When Al4P3As (R3m, #160) is calculated with GFN1-xTB (tight binding), the elastic constant C44 is 30.86 GPa, the Poisson's ratio (Hill average) is 0.281, the Vickers hardness (empirical estimate) is 5.354 GPa, the longitudinal speed of sound in a polycrystal is 6.605 km/s, the transverse speed of sound in a polycrystal is 3.647 km/s and the elastic Debye temperature is 435.3 K.

We ran MACE-MPA-0 (machine-learned potential) on HfNbTi2O8 (Cmm2, #35) and found that its bulk modulus is 172 GPa.

We ran GW (G0W0 from PBE) on w-boron nitride (P63mc, #186) and found that its calculated smallest direct gap is 10.22 eV. As measured, BN (hexagonal (h-BN), P63/mmc) has a smallest direct gap of 6.4 eV (film, 300 K, photocurrent spectroscopy).

When Ni4Ag5Sn3 (P3m1, #156) (under an applied pressure of 1.5 GPa) is calculated with PBEsol, the lattice constant a is 4.409 Å, the lattice constant c is 10.99 Å, the density is 10.14 g/cm³, the mean distance to the nearest neighbour is 2.611 Å, the shortest distance from Ag to its first shell of neighbours is 2.589 Å and the longest distance from Ag to its first shell of neighbours is 3.453 Å.

When Cs2TaNbO6 (Pmm2, #25) (-1.2% (001) biaxial strain) is calculated with r2SCAN, the calculated band gap is 2.37 eV.

When α-germanium nitride (+0.5% (0001) biaxial strain) is calculated with LDA, the lowest optical phonon at the zone centre (negative if imaginary) is 113.8 cm⁻¹ and the mean electronic relative permittivity is 5.075.

When WMo3Te8 (Pmm2) (+1% uniaxial strain along [100]) is calculated with rev-vdW-DF2, the longest distance from Te to its first shell of neighbours is 2.741 Å and the mean transverse strain is -0.210 %.

When layered alpha-lithium aluminum oxide ((0001) biaxial strain, ε∥ = +1.5%, ε⊥ = 0) is calculated with PBEsol, the electron effective mass is 0.50 electron masses.

When a free-standing 2D crystal of TiPt2Se3S3 is calculated with PBE+D3(BJ) (remark: doubtful), the electron affinity is 5.41 eV.

We ran LDA on HfSnS4 (Cmmm, #65) (+2% (001) biaxial strain) and found that its calculated band gap is 0.00 eV.

When Si2CGe (R3m, #160) is calculated with WC (remark: doubtful: it includes the strain energy of another functional's geometry), the formation energy is 0.34 eV per atom.

When YAlB2N4 (Pm, #6) is calculated with PBE, the calculated band gap is 1.08 eV.

When manganese(III) phosphate (Cmcm, #63) (+1% (001) biaxial strain) is calculated with PBEsol (remark: doubtful: it includes the strain energy of another functional's geometry), the energy relative to the unstrained cell is 2.430 meV/atom.

When CdZn2Se3 (P3m1, #156) (uniaxially strained by +1.5% along [11-20]) is calculated with PBE (remark: without LO-TO splitting), the highest zone-center phonon is 225 cm⁻¹.

When a free-standing 2D crystal of MoSSe (biaxial in-plane strain ε = +2%) is calculated with HSE06@PBE (remark: doubtful), the ionization energy is 5.33 eV.

We ran PBE+U on Na2MnGeO4 (Pc) and found that its largest spin moment on one atom is 4.580 μB.

We ran PBEsol on ZrHfCN (R3m, #160) and found that its density of states within about 0.2 eV of the Fermi level is 0.239 states/eV per atom and its mean Fermi velocity is 8.575 10⁵ m/s.

When Sc2Ru2GeSi (Pmn21) is calculated with PET-OMAD-S (machine-learned potential) (remark: without LO-TO splitting), the highest zone-center phonon is 367 cm⁻¹.

We ran PBE on Ta3NbO10 (Pm, #6) (-3.6% (001) biaxial strain) (remark: doubtful) and found that its electron effective mass is 0.85 electron masses.

When orthorhombic nickel germanide (-2% (010) biaxial strain) is calculated with PBE, the density of states within about 0.2 eV of the Fermi level is 0.302 states/eV per atom and the mean in-plane stress, positive in tension is -2.909 GPa.

When cubic diamond (carbon) (uniaxial strain ∥ [001]: -3%, transverse dimensions constant) is calculated with PBE, the energy relative to the unstrained cell is 17.87 meV/atom and the uniaxial stress, positive in tension is -32.82 GPa.

When Ta2O5 (Cmmm) (+3% uniaxial strain along [100]) is calculated with PBE, the longest distance from O to its first shell of neighbours is 2.192 Å and the mean transverse strain is -0.806 %.

We ran PBE on Hf4TiCN4 (R3m) (-0.75% uniaxial strain along [11-20]) and found that its density of states within about 0.2 eV of the Fermi level is 0.305 states/eV per atom, its energy relative to the unstrained cell is 0.807 meV/atom and its uniaxial stress, positive in tension is -2.896 GPa.

We ran PBEsol on GeSi5 (P3m1, #156) (in the unit cell of SnSi5) and found that its mean distance to the nearest neighbour is 2.424 Å and its mean distance from the Ge site to its 4 nearest neighbours is 2.451 Å.

When a free-standing 2D crystal of HfZrS4 (uniaxial strain of +2.4% parallel to the shortest primitive vector) is calculated with PBE, the lowest optical phonon at the zone centre (negative if imaginary) is 51.66 cm⁻¹.

We ran HSE06@PBE on a free-standing 2D crystal of molybdenum disulphide (remark: doubtful: the step to a band edge, which was taken from another method's bands, may not hold here) and found that its calculated smallest direct gap is 2.467 eV.

When OsFeNi6 (C2/m, #12) is calculated with r2SCAN (remark: doubtful: it includes the strain energy of another functional's geometry), the formation energy is 0.04 eV per atom.

We ran r2SCAN on NiPdSi2 (P21, #4) and found that its mean distance from the Ni site to its 13 nearest neighbours is 2.681 Å.

We ran r2SCAN on Ni2SeS (P-6m2) and found that its density of states within about 0.2 eV of the Fermi level is 0.640 states/eV per atom, its mean Fermi velocity is 3.582 10⁵ m/s, its shear modulus (Hill average) is 12.13 GPa, its Young's modulus (Hill average) is 35.33 GPa, its elastic constant C11 is 172.9 GPa and its elastic constant C12 is 135.6 GPa.

When SiC (P3m1) is calculated with GFN1-xTB (tight binding) (remark: without LO-TO splitting), the highest zone-center phonon is 830 cm⁻¹. Measurements on SiC (3C (zinc blende), F-43m) find a highest zone-centre phonon of 797.5 cm⁻¹ (292 K, FTIR reflectance).

When AuAlO2 (P4/mmm, #123) is calculated with vdW-DF2 (remark: doubtful: it includes the strain energy of another functional's geometry), the formation energy is -1.41 eV per atom.

We ran PBE on SnSi3C4 (P3m1, #156) (+2.25% (0001) biaxial strain) (remark: without LO-TO splitting) and found that its highest zone-center phonon is 856 cm⁻¹.